Computed values

[r2SCAN+rVV10] monoclinic Cu₂SnPS₄F [#14]: density = 4.21 g/cm³, energy above competing phases = 47 meV/atom, cohesive energy = 3.86 eV/atom
[r2SCAN+U] Fe3O4 [C2/m]: volume = 11 Å³/atom [experiment: Fe3O4 (Fd-3m): volume = 10.57 Å³/atom (diffraction)]
[GGA-PBEsol] Fe4Be3Si [I4/mcm]: formation energy = -0.2 eV/atom
[r2SCAN+rVV10] Cu3AlAs2 [Pmm2]: density = 6.24 g/cm³, energy above competing phases = 41 meV/atom, cohesive energy = 3.87 eV/atom, states at Fermi level = 0.22 per eV per atom